compound, symmetry, case, theory, remark, result, experiment
ZrSe2, #61, -, MACE-MPA-0 (machine-learned potential), without LO-TO splitting, highest-frequency Γ mode without LO–TO splitting 193 cm^-1, -
Y2Ir3Ga, #166, -, PET-OMat-S (machine-learned potential), -, volume 18.1 Å³ per atom, -
YSF, Pnma, -, HISS, -, volume 20.5 Å³ per atom, YSF (P63/mmc): volume = 19.75 Å³/atom (diffraction)
In3GaSe2S2, #160, uniaxial strain ε = +1.5% along [11-20], HSE06+D3(BJ), -, min. optical phonon freq. at Γ (imag. as negative) 22.82 cm^-1, -